AM05 predicts that a (100)-oriented film of WTa (~8 Å thick, outermost Ta replaced by Ti) has a WF of 3.65 eV.
GGA-PBEsol gives a (11$\bar{2}$0)-oriented film of NiCoSi$_{4}$ (approx. thickness: 9 Å, orientation: {110} (parent cubic basis), substitution: Pt for outermost Co) a WF of 4.93 eV.
BLYP predicts that the (010) ordered PdSi$_{0.5}$Ge$_{0.5}$ surface (Pmc2$_{1}$) (18.5 Å thick) has a WF of 3.90 eV.
GGA-PBE predicts that the (001) rock-salt TaC surface (6.7 Å thick) has a WF of 3.52 eV. Experimentally, the (001) surface of TaC (Fm-3m) has a work function of 4.3 eV ((001) face, experiment quoted from Aizawa).
vdW-DF-C09 gives the (110) ordered In$_{0.5}$Ga$_{0.5}$Se surface (P4/mmm) (5.8 Å thick) a WF of 4.62 eV.
GGA-PBE gives the (11$\bar{2}$0) PbSiGe$_{2}$ surface (R3m) (6.2 Å thick) a WF of 4.62 eV.
LDA gives the (010) surface of B5N2P3 (Imm2) (7.4 Å film) a WF of 5.73 eV.
GGA-PBEsol predicts that the (110) Ga$_{4}$Pt surface (Ccce) (7.6 Å thick) has a WF of 4.26 eV.
GGA-PBEsol predicts that the (010) PdPtTe$_{4}$ surface (C2/m) (6.1 Å thick) has a WF of 4.93 eV.
PBE+D3 gives the (100) GaBaLiP$_{2}$ surface (I$\bar{4}$m2) (6.0 Å thick) a WF of 3.91 eV.
optB86b-vdW predicts that the (110) ordered Ta$_{0.5}$Nb$_{0.5}$Ru surface (P4/mmm) (8.7 Å thick) has a WF of 4.84 eV.
r²SCAN gives the (100) surface of Ti2Cu (I4/mmm) (5.8 Å film) a WF of 3.55 eV.
GGA-PBEsol predicts that the (110) Ni$_{2}$CoMnB$_{2}$ surface (Fmm2) (5.4 Å thick) has a WF of 4.58 eV.
LDA gives the (001) Bi$_{2}$Ni surface (C2/m) (16.4 Å thick) a WF of 4.17 eV.
r²SCAN predicts that a nanosheet of CuSnO$_{2}$ (remark: doubtful) has a WF of 5.09 eV.
LDA predicts that the (0001) rhombohedral Bi surface (R$\bar{3}$m) (7.8 Å thick) (remark: doubtful) has a WF of 4.30 eV. Measurements on Bi (rhombohedral, R-3m) find a work function of 4.4 eV (photoelectric).